DFT results

Ta2CrFe (Fm-3m, #225), +2% biaxial strain parallel to (001); r²SCAN+rVV10; volume per atom 15 Å^3/atom
Zn2GeSiSb3P (P1, #1); LDA; volume per atom 25 Å^3/atom
ZrGeO4 (Cmmm, #65), pressure: 4 GPa; vdW-DF-cx; volume per atom 11 Å^3/atom; vs observed: ZrGeO4 (I41/a) at ambient pressure: volume 10.41 Å³/atom (diffraction)
CsNa2I3 (P-3m1, #164); GGA-PBEsol; volume per atom 39 Å^3/atom
CaPd2SiAs (I4mm, #107); GGA-PBEsol; volume per atom 18 Å^3/atom
Al5N2PAs2 (R3m), at 8 GPa; GGA-PBEsol; volume per atom 16 Å^3/atom
SrPdTe (P-6m2, #187); GGA-PBEsol; volume per atom 26 Å^3/atom
SrCu2O2 (I41/amd); LDA+U; volume per atom 14 Å^3/atom
PdNi2InSb (P3m1, #156); HISS; volume per atom 16 Å^3/atom
SrIr3Ga2 (P6/mmm, #191); AM05; volume per atom 17 Å^3/atom
Sr2CuO3 (Immm, #71), [001] axis strained uniaxially by -2%; GGA-PBEsol; volume per atom 14 Å^3/atom; vs observed: unstrained Sr2CuO3 (Immm): volume 14.54 Å³/atom (diffraction)
Ga3AlP3Sb (R3m, #160); GGA-PBEsol; volume per atom 22 Å^3/atom
TaNb3AsP3 (Pmm2, #25); HISS+SOC; volume per atom 16 Å^3/atom
Ca4Po3Te (Pm-3m, #221); GGA-PBEsol; volume per atom 33 Å^3/atom
Ag2LiAsTeSe3 (P1, #1); HISS+SOC; volume per atom 26 Å^3/atom
ScRh2NiB (P4/mmm), +3% biaxial strain in the (110) plane; MACE-MPA-0 (machine-learned potential); volume per atom 14 Å^3/atom